Computed values

Task: estimate the DFT (PBEsol) result for NiCu<sub>4</sub>Al<sub>2</sub> [No. 166] (+2.4% uniaxial strain along [11-20]).
Answer: volume 12.2 Å³/atom

As measured, unstrained PdSe2 (Pbca) has a volume of 21.20 Å³/atom (diffraction).
Q: What does revTPSS give for 1T-PdSe2 [P-3m1] (-2.4% uniaxial strain along [0001])?
A: The volume is 19.6 Å³/atom.

Task: estimate the MEAM (force field) result for FePd7 [Fm-3m] (+2.25% biaxial strain in the (110) plane).
Answer: strain energy 11.10 meV/atom and mean in-plane stress σ<sub>∥</sub> (positive = tensile) 5.381 GPa

Q: What does DSH give for scheelite-type SrMoO<sub>4</sub> [No. 88] (at 4 GPa)?
A: The computed smallest direct gap is 6.875 eV.